DFT-PBEsol gives WCo₂ [Fd3̄m, no. 227] (↑↓↑↓ spin stacking of (001) planes) a density of states within about 0.2 eV of the Fermi level of 1.648 states/eV per atom, a largest spin moment on one atom of 0.001 μB and an energy relative to the ferromagnetic start of -0.01 meV per Co atom.
DFT-HSE06 predicts that Hf₄TiMo [Amm2, no. 38] (at 8 gigapascals) has a density of states within about 0.2 eV of the Fermi level of 0.739 states/eV per atom.
DFT-PBEsol predicts that FeCo₈ [I4/mmm, no. 139] (-1% uniaxial deformation along [100]) has a density of states within about 0.2 eV of the Fermi level of 1.053 states/eV per atom, a spin polarisation near the Fermi level of -68.98 %, a largest spin moment on one atom of 2.532 μB, an energy relative to the unstrained cell of 1.011 meV/atom and a uniaxial stress, positive in tension of -2.990 GPa.
DFT-PBEsol predicts that Zr₃RhFe₂Al₃ [P6̄2m, no. 189] has a density of states within about 0.2 eV of the Fermi level of 0.760 states/eV per atom, a shear modulus (Hill average) of 57.87 GPa, a Young's modulus (Hill average) of 154.4 GPa, an elastic constant C11 of 229.4 GPa, an elastic constant C12 of 106.0 GPa and an elastic constant C13 of 137.0 GPa.
LDA (VWN) predicts that La6InSn2 [P-62m] has a density of states within about 0.2 eV of the Fermi level of 1.488 states/eV per atom.
PBEsol+SOC predicts that IrNi3 [C2/m] has a density of states within about 0.2 eV of the Fermi level of 1.610 states/eV per atom, a largest spin moment on one atom of 0.534 μB and a largest orbital moment on one atom, in size of 0.045 μB.
DFT-r2SCAN predicts that Si₅GeSn₄ [R3m, no. 160] (+1% (101̄0) biaxial strain) has a density of states within about 0.2 eV of the Fermi level of 0.018 states/eV per atom, an energy relative to the unstrained cell of 2.191 meV/atom and a mean in-plane stress, positive in tension of 1.400 GPa.
DFT-PBEsol gives La5SeP4 [R-3m] a density of states within about 0.2 eV of the Fermi level of 0.244 states/eV per atom.
DFT-HSE06 predicts that CsCl-type CaCd has a density of states within about 0.2 eV of the Fermi level of 0.557 states/eV per atom and a mean Fermi velocity of 8.450 10⁵ m/s.
DFT-HSE06 predicts that Mg₂Sc₂Pt₃ [R3̄m, no. 166] (+3% (0001) biaxial strain) has a density of states within about 0.2 eV of the Fermi level of 0.469 states/eV per atom.
DFT-r2SCAN gives Nb₃Co₃Pt₂ [Pmm2, no. 25] (in the Mo₃Co₃Pt₂ lattice) a density of states within about 0.2 eV of the Fermi level of 0.776 states/eV per atom, a spin polarisation near the Fermi level of -7.58 % and a largest spin moment on one atom of 1.928 μB.
DFT-r2SCAN predicts that Mg2CoSn [P63/mmc] (+1% biaxial strain in the (0001) plane, other dimensions held) has a density of states within about 0.2 eV of the Fermi level of 0.586 states/eV per atom, an energy relative to the unstrained cell of 2.886 meV/atom and a mean in-plane stress, positive in tension of 2.368 GPa.
SG4 gives TiTa₅Ge₃ [R3, no. 146] (-0.8% (0001) biaxial strain) a density of states within about 0.2 eV of the Fermi level of 0.473 states/eV per atom.
r2SCAN+rVV10 gives TaSnS₃Se [Pm, no. 6] a density of states within about 0.2 eV of the Fermi level of 0.392 states/eV per atom.
WC predicts that Hf₃ZrCu₄ [P4/mmm, no. 123] has a density of states within about 0.2 eV of the Fermi level of 1.284 states/eV per atom and a spin polarisation near the Fermi level of 4.30 %.
DFT-r2SCAN predicts that Ta₃TiCr₂Pt₂ [I4mm, no. 107] has a density of states within about 0.2 eV of the Fermi level of 0.693 states/eV per atom.
DFT-HSE06 gives CdSc2Zr [P4/mmm] (+0.75% biaxial strain in the (001) plane) a density of states within about 0.2 eV of the Fermi level of 0.544 states/eV per atom and a mean Fermi velocity of 3.739 10⁵ m/s.
optPBE-vdW gives Mn2AlB2 MAB phase [Cmmm] (-2.4% biaxial strain in the (100) plane) a density of states within about 0.2 eV of the Fermi level of 0.545 states/eV per atom, a spin polarisation near the Fermi level of 8.99 %, a largest spin moment on one atom of 0.223 μB, an energy relative to the unstrained cell of 16.29 meV/atom and a mean in-plane stress, positive in tension of -12.20 GPa. In the lab, unstrained Mn2AlB2 (Cmmm) shows an ordered moment of 0.71 μB (for Mn, 1.6 K, neutron powder diffraction).
DFT-r2SCAN predicts that FeNi₂Au [R3̄m, no. 166] (-1.5% (0001) biaxial strain) has a density of states within about 0.2 eV of the Fermi level of 0.883 states/eV per atom, a mean Fermi velocity of 3.806 10⁵ m/s, a spin polarisation near the Fermi level of -68.53 % and a largest spin moment on one atom of 3.075 μB.
AM05 predicts that Mg₃Y₄Ag [P4/mmm, no. 123] (in the Mg₃La₄Ag lattice) has a density of states within about 0.2 eV of the Fermi level of 1.223 states/eV per atom.
DFT-r2SCAN gives Mo₃NbCN₂ [Imm2, no. 44] a density of states within about 0.2 eV of the Fermi level of 0.478 states/eV per atom.
DFT-r2SCAN gives Cr₂FeGaN [P4/mmm, no. 123] a density of states within about 0.2 eV of the Fermi level of 0.691 states/eV per atom, a spin polarisation near the Fermi level of 14.31 % and a largest spin moment on one atom of 2.398 μB.
BEEF-vdW predicts that WCo₇ [Fm3̄m, no. 225] has a density of states within about 0.2 eV of the Fermi level of 0.961 states/eV per atom, a spin polarisation near the Fermi level of -73.98 % and a largest spin moment on one atom of 1.979 μB.
LDA+U predicts that VNbO₄ [I4̄m2, no. 119] has a density of states within about 0.2 eV of the Fermi level of 0.045 states/eV per atom, a spin polarisation near the Fermi level of 78.27 % and a largest spin moment on one atom of 1.840 μB.
DFT-HSE06 predicts that ZrIr₆Al [P4/mmm, no. 123] has a density of states within about 0.2 eV of the Fermi level of 0.570 states/eV per atom.
DFT-PBEsol predicts that Sr₂Zn₃Ga₄Si [P4̄m2, no. 115] (-1.6% (001) biaxial strain) (remark: doubtful) has a density of states within about 0.2 eV of the Fermi level of 0.353 states/eV per atom and an energy relative to the unstrained cell of 3.355 meV/atom.
DFT-r2SCAN predicts that full-Heusler Co₂MnGa (+2.4% (001) biaxial strain) has a density of states within about 0.2 eV of the Fermi level of 0.634 states/eV per atom, a mean Fermi velocity of 2.244 10⁵ m/s, a spin polarisation near the Fermi level of 19.26 % and a largest spin moment on one atom of 2.883 μB. In experiments on unstrained Co2MnGa (L21, Fm-3m), the ordered moment is 3 μB (for Mn).
DFT-HSE06 predicts that Co3Si [P63/mmc] (+2% uniaxial strain along [0001]) has a density of states within about 0.2 eV of the Fermi level of 0.489 states/eV per atom, an energy relative to the unstrained cell of 5.598 meV/atom and a uniaxial stress, positive in tension of 9.105 GPa.
DFT-r2SCAN gives θ-TaN [P6̄m2, no. 187] (-2.4% (101̄0) biaxial strain) a density of states within about 0.2 eV of the Fermi level of 0.018 states/eV per atom, an energy relative to the unstrained cell of 33.96 meV/atom and a mean in-plane stress, positive in tension of -21.99 GPa.
DFT-PBEsol predicts that CrB-type TaB has a density of states within about 0.2 eV of the Fermi level of 0.212 states/eV per atom and a mean Fermi velocity of 6.550 10⁵ m/s.
DFT (LDA) gives Ru₄Cu [I4/m, no. 87] (under +5.4% shear between [100] and [001]) a density of states within about 0.2 eV of the Fermi level of 1.224 states/eV per atom.
rVV10 predicts that VS₃ [Cmcm, no. 63] (in the NbS₃ lattice) has a density of states within about 0.2 eV of the Fermi level of 0.370 states/eV per atom, a spin polarisation near the Fermi level of 98.26 % and a largest spin moment on one atom of 1.045 μB.